Simulation summary

* tetragonal Cs-Cd-In compound CsCdIn<sub>3</sub> (#107): r2SCAN+rVV10 cell volume per atom 31.1 Å3/atom
* orthorhombic Sr-Ir-Sn compound Sr<sub>2</sub>Ir<sub>2</sub>Sn (#71): r2SCAN+rVV10 cell volume per atom 24.2 Å3/atom
* tetragonal Zr<sub>4</sub>Si<sub>3</sub>Sb<sub>5</sub> (#115): r²SCAN cell volume per atom 21.3 Å3/atom
* tetragonal Zr-Tc-Zn compound Zr<sub>3</sub>Tc<sub>2</sub>Zn (#123): r²SCAN cell volume per atom 18.0 Å3/atom
* tetragonal zirconium tin telluride (ZrSnTe) (#129): r²SCAN cell volume per atom 24.6 Å3/atom
* anilite (Cu<sub>7</sub>S<sub>4</sub>): r²SCAN cell volume per atom 15.2 Å3/atom; vs experiment: volume 15.48 Å³/atom (diffraction)
* tetragonal ordered Mg<sub>0.8</sub>Cd<sub>0.2</sub>S (#119): r²SCAN cell volume per atom 23.2 Å3/atom
* hexagonal ZnTe (#186): r²SCAN cell volume per atom 28.6 Å3/atom; vs experiment: volume 27.59 Å³/atom (diffraction)
* cubic Laves phase YCo<sub>2</sub>: r²SCAN cell volume per atom 15.4 Å3/atom; vs experiment: volume 15.65 Å³/atom (diffraction)
* tetragonal Tc-Co-Ga compound TcCo<sub>2</sub>Ga<sub>4</sub> (#123): r²SCAN cell volume per atom 13.7 Å3/atom
* LuP₃O₉ (No. 9): r2SCAN+rVV10 cell volume per atom 13.9 Å3/atom; vs experiment: LuP3O9 (R-3): volume 14.67 Å³/atom (100 K, diffraction)
* monoclinic Lu<sub>3</sub>CO<sub>2</sub> (#15): r²SCAN cell volume per atom 13.5 Å3/atom
* orthorhombic Ba<sub>2</sub>La<sub>4</sub>CuPtO<sub>10</sub> (#65): r2SCAN+U cell volume per atom 15.5 Å3/atom
* triclinic CdIn<sub>3</sub>AsTe<sub>4</sub> (#1): r2SCAN+rVV10 cell volume per atom 33.6 Å3/atom
* tetragonal ordered LiGa<sub>0.5</sub>Al<sub>0.5</sub>S<sub>2</sub> (#82): HSE06 cell volume per atom 20.0 Å3/atom
* orthorhombic Zn<sub>2</sub>AlO<sub>2</sub>N (#36): r²SCAN cell volume per atom 11.3 Å3/atom